Simulation summary

F7LaV (Pmmn) / DFT-HSE06 / calculated band gap: 3.44 eV
CTe2Th2 (R-3m) / HSE06+D3 / calculated band gap: 0.00 eV
BiRb2S4Y (P2/c) / DFT-HSE06 / calculated band gap: 3.12 eV
BaLa2Ni2O7 (I4/mmm) / r2SCAN+rVV10 / calculated band gap: 0.00 eV
LiCu3Se3 (C2/m) / r2SCAN+rVV10 / calculated band gap: 0.00 eV
CrAsTe3 (R3m) / r2SCAN+rVV10 / calculated band gap: 0.36 eV
Cs2Te (Fm-3m) / DD-r2SCANH with spin-orbit coupling / calculated band gap: 3.43 eV; vs experiment: Cs2Te (Pnma): band gap = 3.3 eV
FeNiPt2 (P4/mmm) / r2SCAN+rVV10 / calculated band gap: 0.00 eV
Ti3IrH3 (Pm-3n) / DFT-r2SCAN / calculated band gap: 0.00 eV
lithium azide (R-3m) / DD-r2SCANH / calculated band gap: 6.92 eV
KRh2PS (Pnma) / DFT-HSE06 / calculated band gap: 0.00 eV
fluorite CdF2 (Fm-3m) / r2SCAN0 / calculated band gap: 6.49 eV; vs experiment: band gap = 8.0 eV (cubic fluorite)
Sr5Cu2F12 (C2/m) / r2SCAN+rVV10 / calculated band gap: 1.42 eV
LiN2Ta (R-3m) / DFT-HSE06 / calculated band gap: 2.09 eV
MnS2Zn (P3m1) / DFT-HSE06 / calculated band gap: 3.33 eV
Ba4OSb2 (I4mm) / DD-r2SCANH with spin-orbit coupling / calculated band gap: 1.26 eV
Ag2I6Te (Cc) / DFT-r2SCAN / calculated band gap: 1.42 eV
CsSScTe (Pnma) / DFT-HSE06 / calculated band gap: 1.85 eV
Ca2CrO6W (P21/c) / DFT-PBE / calculated band gap: 0.00 eV
BIrZr (Pnma) / DFT-r2SCAN / calculated band gap: 0.00 eV
manganese(II) tantalate (P42/mnm) / r2SCAN+rVV10 / calculated band gap: 1.63 eV
BCrO4V (Pnma) / DFT-r2SCAN / calculated band gap: 0.59 eV
yttrium titanium oxysulfide (I4/mmm) / GW (G0W0 from r2SCAN) / calculated band gap: 2.59 eV; vs experiment: band gap = 1.9 eV (Ruddlesden-Popper type layered perovskite, tetragonal, powder, UV-vis diffuse reflectance spectroscopy)
BeTe (P4/nmm) / DFT-HSE06 / calculated band gap: 2.66 eV; vs experiment: BeTe (F-43m): band gap = 2.8 eV (indirect)
AsMg2PRb2 (P4mm) / r2SCAN+rVV10 / calculated band gap: 1.86 eV
wurtzite zinc telluride / DFT-HSE06 / calculated band gap: 2.35 eV; vs experiment: ZnTe (P63mc): band gap = 2.3 eV (nanostructure, micro-photoluminescence of single nanowires at room temperature)
Cs2LiP (P63/mmc) / GW (G0W0 from r2SCAN) / calculated band gap: 1.05 eV
cadmium(II) hydroxide (Imm2) / DFT-HSE06 / calculated band gap: 2.91 eV; vs experiment: Cd(OH)2 (P-3m1): band gap = 4.45 eV (nanostructure, 40 nm, optical absorption)
F6PaTl (R-3) / DFT-HSE06 / calculated band gap: 4.68 eV
Cu2ScTi (Fm-3m) / DFT-r2SCAN / calculated band gap: 0.00 eV
F8Lu2O2Sr3 (C2/m) / DFT-r2SCAN / calculated band gap: 4.89 eV
BiLu3O6 (Cmc21) / DFT-HSE06 / calculated band gap: 2.66 eV